At the r²SCAN level, Ag$_{3}$Te (No. 139) shows a cell length a of 4.334 Å, a unit cell dimension c of 17.73 Å, a calculated density of 8.996 g/cc, an average nearest-neighbor distance of 2.899 Å and a minimum nearest-neighbour distance of 2.855 Å.
According to GGA-PBEsol, Cu substituting for Ni (site 4 of 4) in Mn3Fe4Pd3Ni4 (P4mm) (25% Cu) has a cell length a of 2.660 Å, a unit cell dimension c of 24.43 Å, an average distance from the dopant site to its 12 nearest neighbors of 2.568 Å and a change in average atomic volume of 0.632 %.
At the r²SCAN level, Sb substituting for S (next to 4 Zn) in CdZn3S3Se (Amm2) (1 in 12) shows a cell length a of 3.943 Å, a cell length b of 7.889 Å, a unit cell dimension c of 11.42 Å, an average distance from the dopant site to its 4 nearest neighbors of 2.604 Å and a change in average atomic volume of 2.175 %.
At the r²SCAN level, a $\mathrm{P_{Te}}$ center in ordered Mg$_{0.25}$Hg$_{0.75}$Te (No. 121) (1 of 16 replaced) shows a cell length a of 6.471 Å, a unit cell dimension c of 13.09 Å, an average distance from the dopant site to its 4 nearest neighbors of 2.484 Å and a change in average atomic volume of -2.273 %.
At the GGA-PBEsol level, a $\mathrm{Tl_{Ga}}$ center in ordered In$_{0.5}$Ga$_{0.5}$As (No. 166) (1 of 7 replaced) shows a cell length a of 3.923 Å, an average distance from the dopant site to its 6 nearest neighbors of 2.878 Å and a change in average atomic volume of 2.033 %.
According to r²SCAN, a $\mathrm{Co_{Fe}}$ center in FeNi$_{6}$Ge (No. 123) (1 of 4 replaced) has a cell length a of 3.529 Å, a unit cell dimension c of 7.037 Å, an average distance from the dopant site to its 12 nearest neighbors of 2.472 Å and a change in average atomic volume of -0.216 %.
At the r²SCAN+D3(BJ) level, Nb2WS5Se (Cm) shows a cell length a of 5.731 Å, a cell length b of 9.901 Å, a unit cell dimension c of 6.406 Å, a calculated density of 5.818 g/cc, an average nearest-neighbor distance of 2.437 Å and a lattice angle β of the conventional cell of 107.0 deg.
According to HSE, CsAuTe$_{2}$Se (No. 15) has a cell length a of 6.957 Å, a cell length b of 13.79 Å, a unit cell dimension c of 8.446 Å, a calculated density of 5.627 g/cc, an average nearest-neighbor distance of 2.820 Å and a lattice angle β of the conventional cell of 104.7 deg.
According to r²SCAN, a $\mathrm{Cl_{S}}$ center (site 2 of 3) in ordered CdS$_{0.75}$Te$_{0.25}$ (No. 160) (1 of 12 replaced) has a cell length a of 4.305 Å, a unit cell dimension c of 42.06 Å, an average distance from the dopant site to its 4 nearest neighbors of 2.806 Å and a change in average atomic volume of 1.772 %.
At the r²SCAN level, a $\mathrm{Nb_{Zr}}$ center in K$_{2}$Ag$_{2}$ZrTe$_{4}$ (No. 21) (1 of 4 replaced) shows a cell length a of 6.466 Å, a cell length b of 14.71 Å, a unit cell dimension c of 6.454 Å, an average distance from the dopant site to its 4 nearest neighbors of 2.701 Å and a change in average atomic volume of -0.398 %.
According to r²SCAN, a $\mathrm{Ga_{Zn}}$ center (site 2 of 5) in MgZn$_{5}$Te$_{6}$ (No. 156) (1 of 15 replaced) has a cell length a of 4.367 Å, a unit cell dimension c of 21.59 Å, an average distance from the dopant site to its 4 nearest neighbors of 2.787 Å and a change in average atomic volume of 1.055 %.
At the r²SCAN level, TaZn$_{2}$Ga$_{4}$ (No. 139) shows a cell length a of 5.536 Å and a unit cell dimension c of 7.634 Å.
According to r²SCAN, Ag$_{2}$Cr$_{2}$SiS$_{6}$ (No. 12) (remark: not the ground state) has a cell length a of 5.999 Å, a cell length b of 10.37 Å and a unit cell dimension c of 7.196 Å.
According to r²SCAN, a $\mathrm{O_{H}}$ center in Cs$_{2}$LiMnH$_{6}$ (No. 164) (16.7% O-doped) has a cell length a of 6.305 Å, a unit cell dimension c of 4.960 Å, a mean separation between the doped site and its nearest neighbour (NN) of 1.794 Å and a change in average atomic volume of 2.096 %.
At the rVV10 level, a $\mathrm{Lu_{Bi}}$ center in rhombohedral Bi$_{2}$Se$_{3}$ (No. 166) (1 of 14 replaced) shows a cell length a of 4.219 Å, a unit cell dimension c of 29.13 Å, an average distance from the dopant site to its 6 nearest neighbors of 2.873 Å and a change in average atomic volume of -0.584 %.
According to r²SCAN, LiP (No. 14) has a cell length a of 5.599 Å, a cell length b of 4.948 Å and a unit cell dimension c of 10.24 Å. As measured, LiP (P21/c) has a = 5.582, b = 4.94, c = 10.255 Å (on the paper's own axes).